Calculated properties

SnSe2 in Ibam, uniaxial [100] strain of +1.5% / LDA / V/N: 29.1 A^3/atom; vs observed: unstrained SnSe2 (P-3m1): volume 25.74 Å³/atom (diffraction)
PbHgS2 in P3m1 / PET-MAD-S 1.6+D3(BJ) (machine-learned potential) / formation energy per atom: -0.36 eV per atom
Ru2ZrN3 in I4/mmm / revTPSS / net spin moment: 0.23 Bohr magnetons per atom
Sr2Pt2Cd in Immm, +4.5% shear deformation between [100] and [010] / PET-OMAD-S (machine-learned potential) / total energy per atom referenced to zero strain: 5.679 meV atom⁻¹ / shearing stress: 1.704 GPa
NiAs-type TiS, uniaxial [11-20] strain of +1.5% / PBEsol / V/N: 14.4 A^3/atom; vs observed: unstrained TiS (P63/mmc): volume 15.18 Å³/atom (diffraction)
WSe3 in P4/nmm / PBEsol / density: 5.232 g/cm3 / mean nearest-neighbour (NN) spacing: 2.340 Å / lattice parameter a: 6.631 Å / mean first-shell distance ⟨R⟩ for the Se site: 2.392 Å
CuCoAl2 in P4/mmm / PBEsol / net spin moment: 0.07 Bohr magnetons per atom
Pt2CuAl in P4/mmm, uniaxial [110] strain of +3% / PET-OMAD-S (machine-learned potential) / V/N: 13.7 A^3/atom
LiNO3 in R-3c / PBE / V/N: 10.0 A^3/atom
HfSiO4 in Pmma / PBE (remark: doubtful) / reciprocal of the direction-averaged inverse hole effective mass: 1.517 m₀
HfZrFeAl in F-43m / PBEsol / density: 8.921 g/cm3 / mean nearest-neighbour (NN) spacing: 2.773 Å / lattice parameter a: 6.403 Å / ⟨d_NN⟩ (Fe site, 8-fold coordination): 2.773 Å
HfW2NbO8 in P2/m / PBEsol / density of states within about 0.4 eV of the Fermi energy: 0.448 states/eV per atom
Mg3Zn2O5 in R-3m / PBEsol / m_e*: 0.31 m₀
Sc5InN6 in C2/m, +1% (100) biaxial strain / PBEsol / longest Sc bond length in the first coordination shell: 2.297 Å / (100) out-of-plane strain: -0.512 %
CaCu2Si2 in I4/mmm / LDA / density of states within about 0.2 eV of the Fermi energy: 0.297 states/eV per atom
TaNbCN in Cm, [100] axis strained by +2.4%, remaining dimensions unchanged / PBE / mean nearest-neighbour (NN) spacing: 2.239 Å / minimum distance from Nb to its nearest neighbors: 2.232 Å / longest Nb bond length in the first coordination shell: 2.323 Å
Li4Cr3ZnO8 in R-3m / r2SCAN / net spin moment: 0.50 Bohr magnetons per atom
NiSb2F12 in P-1 / LDA / largest single-site spin moment (m_max): 1.688 μB
RuNiGeSi in Pm, -3% biaxial strain in the (001) plane / PBEsol / density of states within about 0.2 eV of the Fermi energy: 0.335 states/eV per atom
InSc3N4 in Pmm2, biaxially strained by +3% in the (001) plane, cell otherwise fixed / PBE / reciprocal of the direction-averaged inverse hole effective mass: 0.388 m₀ / total energy per atom referenced to zero strain: 24.66 meV atom⁻¹ / mean biaxial stress (tension positive): 8.849 GPa
Rb4PCl in P-6m2, P = 0.5 GPa / PBEsol / V/N: 33.6 A^3/atom
Sb3InO4Te2 in Amm2, P = 8 GPa / PBEsol / V/N: 16.5 A^3/atom
Ga7P5As2 in R3m / PBE / polycrystalline shear wave velocity: 3.324 km s⁻¹ / θ_D from the mean sound velocity: 393.2 K
CsCl-type IrAl / MACE-MPA-0 (machine-learned potential) (remark: without LO-TO splitting) / highest optical phonon frequency at Γ: 256 cm^-1
GaAlNSb in Pmm2 / PBE / V/N: 19.1 A^3/atom
Cd2HgTe3 in P3m1 / PBEsol / bulk modulus B: 42 GPa
GeSi2C3 in P6_3mc, -2.4% (11-20) biaxial strain / MACE-MPA-0 (machine-learned potential) / V/N: 10.7 A^3/atom
Fe2PtCo in I4/mmm / PET-OMat-S (machine-learned potential) / lowest ω_opt(Γ) (< 0 if imaginary): 148.9 cm^-1
InTaO4 in Cmmm, +2% (100) biaxial strain / PET-MAD-S 1.6 (machine-learned potential) / V/N: 12.7 A^3/atom; vs observed: unstrained InTaO4 (P2/c): volume 11.98 Å³/atom (diffraction)
HfZr4O10 in R-3m / HSE06 / calculated lowest direct bandgap: 5.365 eV
CaSrZr2O6 in P4/mmm / BLYP (remark: doubtful) / reciprocal of the direction-averaged inverse hole effective mass: 1.345 m₀
CdNi3O4 in Pm-3m, uniaxial [111] strain of +1% / PBE / density of states within about 0.2 eV of the Fermi energy: 0.221 states/eV per atom